{"formula": "monoclinic Bi2GaMgPd8Mn4", "sg": "C2/m, monoclinic", "xc": "r2SCAN", "calculated band gap [eV]": 0.00}
{"formula": "orthorhombic ZrCdTlKS4", "sg": "I222, orthorhombic", "xc": "HSE06", "calculated band gap [eV]": 3.43}
{"formula": "tetragonal RaLi2SiSe4", "sg": "I-42m, tetragonal", "xc": "HSE06", "calculated band gap [eV]": 3.00}
{"formula": "Na2CuSbS4", "sg": "I-42m", "xc": "HSE06", "calculated band gap [eV]": 1.79}
{"formula": "tetragonal Ag3Hg4", "sg": "I4/mmm, tetragonal", "xc": "PBEsol", "calculated band gap [eV]": 0.00}
{"formula": "C6H5NO3", "sg": "P21/m", "case": "at 2 GPa", "xc": "HSE06+D3", "calculated band gap [eV]": 3.67}
{"formula": "rhombohedral InAlLa2O6", "sg": "R-3, rhombohedral", "xc": "GW (G₀W₀@PBE)", "calculated band gap [eV]": 5.98}
{"formula": "In3GaAl3P7", "sg": "R3m", "case": "-2% biaxial strain in the (0001) plane", "xc": "r2SCAN-L", "calculated band gap [eV]": 1.31}
{"formula": "cubic antiperovskite Ca3GeO", "sg": "Pm-3m, cubic", "case": "at 1 GPa", "xc": "PBEsol+D3(BJ)", "calculated band gap [eV]": 0.00, "experiment": "Ca3GeO (Imma) at ambient pressure: band gap 0.8 eV (powder, diffuse reflectance)"}
{"formula": "orthorhombic Ni14CoPt", "sg": "Amm2, orthorhombic", "xc": "r2SCAN", "calculated band gap [eV]": 0.00}
{"formula": "monoclinic TiZrHf2N4", "sg": "C2/m, monoclinic", "case": "-1% uniaxial strain along [100]", "xc": "WC", "calculated band gap [eV]": 0.00}
{"formula": "tetragonal Cu4La4O4SSe3", "sg": "P4mm, tetragonal", "case": "+1.6% uniaxial strain along [110], other dimensions held", "xc": "PBEsol", "calculated band gap [eV]": 1.44}
{"formula": "CsCl-type AuTi", "case": "at 7.5 GPa", "xc": "HSE06", "calculated band gap [eV]": 0.00}
{"formula": "triclinic ordered Hf0.75Zr0.25O2", "sg": "P-1, triclinic", "xc": "HSE06", "calculated band gap [eV]": 4.83}
{"formula": "rhombohedral TiMn2CoO6", "sg": "R3, rhombohedral", "xc": "HSE06", "calculated band gap [eV]": 2.67}
{"formula": "orthorhombic Au3Pd3V2", "sg": "Fmmm, orthorhombic", "xc": "HSE06", "calculated band gap [eV]": 0.00}
{"formula": "rhombohedral Rh4Sb4SeS3", "sg": "R3, rhombohedral", "case": "+1.5% biaxial strain in the (0001) plane", "xc": "HSE06", "calculated band gap [eV]": 1.35}
{"formula": "rhombohedral BiZn2SbO6", "sg": "R-3, rhombohedral", "xc": "GW (G₀W₀@r2SCAN)", "calculated band gap [eV]": 3.64}
{"formula": "trigonal Sc6AsN5", "sg": "P31m, trigonal", "xc": "DD-r2SCANH", "calculated band gap [eV]": 3.01}
{"formula": "orthorhombic Sn4AgCu3Zr2", "sg": "C222, orthorhombic", "xc": "HSE12s", "calculated band gap [eV]": 0.00}
{"formula": "orthorhombic Rh13Cr3", "sg": "Amm2, orthorhombic", "case": "at 8 GPa", "xc": "mBEEF", "calculated band gap [eV]": 0.00}
{"formula": "rhombohedral Cu3KRb2As2", "sg": "R-3m, rhombohedral", "xc": "HSE12", "calculated band gap [eV]": 2.33}
{"formula": "monoclinic SnZr2SSe5", "sg": "Cm, monoclinic", "case": "-0.8% biaxial strain in the (001) plane", "xc": "r2SCANh", "calculated band gap [eV]": 0.76}
{"formula": "Ta3MoCo2Cu2", "sg": "P4mm", "xc": "HSE06", "calculated band gap [eV]": 0.00}